Calculated properties

CdBi₂PbO₆ (R3), O-site P (site 1 of 2), substituted fraction x = 1/24 by LDA (remark: doubtful) => calculated widest gap near the Fermi level 0.760 eV
Hf₃Ge₃N₈ (C2), Ge-site Al (site 1 of 2), substituted fraction x = 1/6 by HSE => calculated widest gap near the Fermi level 2.460 eV, calculated gap between filled and empty levels 0.163 eV, net spin moment of the cell 1 μB, largest spin moment on one atom 0.246 μB
beta′-MoO3 (P21/c) by RS-DDH => calculated widest gap near the Fermi level 3.083 eV, calculated gap between filled and empty levels 3.083 eV; vs measured: MoO3 (Pnma): optical gap = 3.05 eV
Li₂CrO₂F (P3̄m1) by HSE (remark: not the ground state) => calculated widest gap near the Fermi level 4.429 eV, calculated gap between filled and empty levels 4.429 eV, largest spin moment on one atom 2.609 μB
beta-Ge3N4 (P63/m), Ag substituting for Ge, 5.56% Ag by HSE => calculated widest gap near the Fermi level 1.532 eV, calculated gap between filled and empty levels 0.838 eV, net spin moment of the cell 3 μB, largest spin moment on one atom 0.657 μB
BaH₄O₂Br₂ (C2/c), neutral vacancy on the H sublattice (site 2 of 2), cell size N_atoms = 36 by r²SCAN => calculated widest gap near the Fermi level 3.685 eV, calculated gap between filled and empty levels 1.467 eV
LiScTi₂O₆ (R3), neutral vacancy on the Li sublattice, cell size N_atoms = 40 by r²SCAN => calculated widest gap near the Fermi level 3.455 eV, calculated gap between filled and empty levels 0.000 eV
Cd₃Hg₃S₂Te₄ (Pm), neutral vacancy on the Cd sublattice (next to 4 Te), cell size N_atoms = 24 by HSE => calculated widest gap near the Fermi level 0.411 eV, calculated gap between filled and empty levels 0.000 eV
TlSbSe2 (P1) by HSE => calculated widest gap near the Fermi level 1.103 eV, calculated gap between filled and empty levels 1.103 eV; vs measured: TlSbSe2 (monoclinic, P21): band gap = 0.82 eV (single crystal)
NaBS₂ (sodium metathioborate) (R3̄c), S-site Se (2-fold site), substituted fraction x = 1/24 by HSE => calculated widest gap near the Fermi level 3.553 eV, calculated gap between filled and empty levels 3.553 eV
In₂AlSb₃ (Cm), In-site Mg, substituted fraction x = 1/10 by r²SCAN => calculated widest gap near the Fermi level 0.732 eV, calculated gap between filled and empty levels 0.000 eV
Pb₄AsI₅ (P1̄) by r²SCAN+rVV10 => calculated widest gap near the Fermi level 1.026 eV, calculated gap between filled and empty levels 1.026 eV
RbKZnGe (Amm2) by AM05 => calculated widest gap near the Fermi level 0.287 eV, calculated gap between filled and empty levels 0.287 eV
In5Al2Sb7 (P1), neutral Sb vacancy (site 1 of 4), 28-atom cell by HSE => calculated widest gap near the Fermi level 0.301 eV, calculated gap between filled and empty levels 0.000 eV
Sn₂InSbTe₅ (P2₁), Sb-site Hg, substituted fraction x = 1/4 by vdW-DF => calculated widest gap near the Fermi level 0.643 eV, calculated gap between filled and empty levels 0.000 eV
reidite (zirconium orthosilicate) (I4₁/a), Si-site Ag, substituted fraction x = 1/4 by B1WC => calculated widest gap near the Fermi level 3.276 eV, calculated gap between filled and empty levels 1.472 eV, net spin moment of the cell 1 μB, largest spin moment on one atom 0.277 μB; vs measured: undoped ZrSiO4 (I41/amd): band gap = 7.1 eV (estimate from synchrotron-excited luminescence spectra)
RbCaBrI₂ (P2₁/m), Br-site Se, substituted fraction x = 1/6 by LDA => calculated widest gap near the Fermi level 2.942 eV, calculated gap between filled and empty levels 0.000 eV
Te₂Br (ditellurium bromide) (Pnma) by BEEF-vdW => calculated widest gap near the Fermi level 0.427 eV, calculated gap between filled and empty levels 0.427 eV; vs measured: Te2Br (phase not stated): band gap = 0.6 eV (single crystal, electrical conductivity vs temperature)
SiO₂ (silicon dioxide) (I4̄2d), Si-site Li, 6.25% Li substitution by r²SCANh => calculated widest gap near the Fermi level 4.619 eV, net spin moment of the cell 3 μB, largest spin moment on one atom 0.570 μB; vs measured: undoped SiO2 (quartz, P3121): band gap = 9.0 eV (approximate)
YScN₂ (C2), N-site P (site 1 of 3), substituted fraction x = 1/24 by HSE => calculated widest gap near the Fermi level 0.869 eV, calculated gap between filled and empty levels 0.869 eV
Ba₂CdTe₃ (Pnma) by GGA-PBEsol => calculated widest gap near the Fermi level 1.379 eV, calculated gap between filled and empty levels 1.379 eV
OsSi₂ (osmium disilicide) (Cmce) by rVV10 => calculated widest gap near the Fermi level 0.638 eV, calculated gap between filled and empty levels 0.638 eV; vs measured: band gap = 1.4 eV (orthorhombic)
CaTiF₆ (calcium hexafluorotitanate) (R3̄) by mBEEF => calculated widest gap near the Fermi level 5.426 eV, calculated gap between filled and empty levels 5.426 eV
Ga₄Al₃P₄As₃ (R3m), Al-site Zn (site 3 of 3), substituted fraction x = 1/9 by HSE => calculated widest gap near the Fermi level 1.676 eV, calculated gap between filled and empty levels 0.000 eV
K₂ThF₆ (P6̄2m), F-site O (10-fold site), 5.56% O substitution by B1WC (remark: doubtful) => calculated widest gap near the Fermi level 4.115 eV
LiSc₂BiO₆ (R3), neutral vacancy on the Sc sublattice (site 2 of 2), cell size N_atoms = 40 by HSE12 => calculated widest gap near the Fermi level 3.267 eV, calculated gap between filled and empty levels 3.267 eV, net spin moment of the cell 3 μB, largest spin moment on one atom 0.729 μB
YScInN₃ (Imm2), neutral Sc on the Y site, cell size N_atoms = 30 by HSEsol => calculated widest gap near the Fermi level 2.212 eV, calculated gap between filled and empty levels 2.212 eV
NaNiAsO₄ (P1̄) by GGA-PBEsol => calculated widest gap near the Fermi level 1.070 eV, calculated gap between filled and empty levels 1.070 eV
Cu2CdGeS3Te (Cm), Pd substituting for Cu, 1 in 8 by HSE => calculated widest gap near the Fermi level 0.647 eV, calculated gap between filled and empty levels 0.000 eV
Tl3FeCl5 (Fmmm), Mn substituting for Tl (9-fold site), 1 in 12 by r²SCAN => calculated widest gap near the Fermi level 1.309 eV, calculated gap between filled and empty levels 0.000 eV
Zr2Sn2S5Se3 (P3m1), P substituting for S (site 4 of 5), 1 in 20 by rVV10 => calculated widest gap near the Fermi level 0.277 eV, calculated gap between filled and empty levels 0.000 eV
rhombohedral Sb2Te3 (R-3m), B substituting for Sb, 1 in 14 by HSE06+D3 => calculated widest gap near the Fermi level 0.872 eV, calculated gap between filled and empty levels 0.872 eV; vs measured: undoped Sb2Te3 (rhombohedral, R-3m): band gap = 0.3 eV